Calculated properties

[HSE06@PBE] Sn3Se4S2, two-dimensional crystal, -1% uniaxial strain in its plane, at right angles to a shortest lattice vector: calculated energy band gap = 1.67 eV
[MS2] Ag2AlGaS4 (space group I-4, tetragonal): calculated lowest direct bandgap = 1.800 eV
[DFT-LDA] NiPd3 (space group Pm-3m), on the lattice of Al3Ni (remark: doubtful): total magnetic moment per atom = 0.32 μB per atom
[HSE06 hybrid DFT] cuprous oxide (Cu2O) (space group Pn-3m, cubic), +6.75% shear strain between [001] and [110]: calculated energy band gap = 1.88 eV [measured: unstrained Cu2O (Pn-3m): band gap 2.0 eV (0 K)]
[DFT (PBEsol)] IrNi2Si6 (space group Immm, orthorhombic), on the lattice of CoNi2Si6: calculated energy band gap = 0.00 eV
[MS2] rhombohedral LaFeO3 (space group R-3c): largest single-site spin moment (m_max) = 3.883 μB [measured: LaFeO3 (Pnma): ordered moment 3.77 μB (powder, for Fe, time-of-flight neutron diffraction)]
[DFT (PBEsol)] AuCu (space group P4/mmm, tetragonal), on the lattice of NiCu: average nearest-neighbor distance ⟨dNN⟩ = 2.466 Å, avg. NN distance at the Au site (12 neighbors) = 2.481 Å
[r2SCAN meta-GGA] Ru3Rh (space group P-6m2, hexagonal): volume = 13.6 Å³/atom